Simulation summary

Y3InO (space group Pm-3m) / AM05 / atomic volume 21.1 Å^3/atom
Co2ZnSn (space group Fm-3m), +0.8% biaxial strain in the (110) plane / PBEsol+DMFT / max. long-lived d moment (PM state) 0.282 Bohr magnetons / maximum equal-time d-shell moment 1.361 Bohr magnetons / ratio of the quasiparticle effective mass to the band mass 1.665
TaIr (space group Pnma) / vdW-DF3-opt2 (remark: doubtful: it includes the strain energy of another functional's geometry) / ΔE relative to P4/mmm 40.04 meV per atom
Zn5S3SeTe (space group R3m) / Stillinger-Weber (force field) / lowest Γ-point phonon frequency excluding acoustic modes (imaginary reported as negative) 46.55 cm⁻¹
NiPt5Fe2 (space group I4/mmm) / r²SCAN / formation energy -0.29 eV atom⁻¹
LiO (space group C2/m) / HSE / calculated E_gap 4.93 eV [expt.: LiO (P63/mmc): optical gap 3.0 eV (powder, 295 K, UV/Vis diffuse reflectance)]
Ti2Pt2InBi (space group I-42d, tetragonal) / r²SCAN / atomic volume 20.5 Å^3/atom
Al4NAs2Sb (space group I-4, tetragonal) / GGA-PBEsol / second-order elastic constant C44 55.59 GPa / Poisson's ratio (Voigt–Reuss–Hill average) 0.287 / isotropic aggregate VP 5.865 km/s / shear sound speed (polycrystalline) 3.203 km/s / θD from the mean sound velocity 391.2 K
SrMg2InSn (space group Fmm2, orthorhombic) / LDA / density of electronic states g(E) within roughly 0.4 eV on either side of the Fermi level 0.296 states/eV per atom
LiCuSi4P6 (space group Cm, monoclinic) / HSE / formation energy -0.31 eV atom⁻¹
Cs2Au2Se3S (space group Amm2, orthorhombic) / PET-OMat-S (machine-learned potential) / bulk modulus K 18 GPa
ZrSnPtTe6 (space group Cm, monoclinic) / HSE06+D3(BJ) / density of electronic states g(E) within roughly 0.2 eV on either side of the Fermi level 0.119 states/eV per atom
lutetium orthotantalate (space group Cmcm, orthorhombic) / GGA-PBEsol / static dielectric constant 9.7 [expt.: LuTaO4 (M'-type fergusonite, P2/a, P2/c): static permittivity 16.2 (ceramic, 300 K, infrared reflectivity fit)]
Al3GaSe6 (space group Cm, monoclinic) / GGA-PBEsol / electron effective mass m* 0.38 m0
Cd2AsI (space group I-42d, tetragonal) / r²SCAN / lowest Γ-point phonon frequency excluding acoustic modes (imaginary reported as negative) 27.12 cm⁻¹
SrMg2Zr3N6 (space group C2/m, monoclinic) / LDA (remark: doubtful) / electron effective mass m* 0.32 m0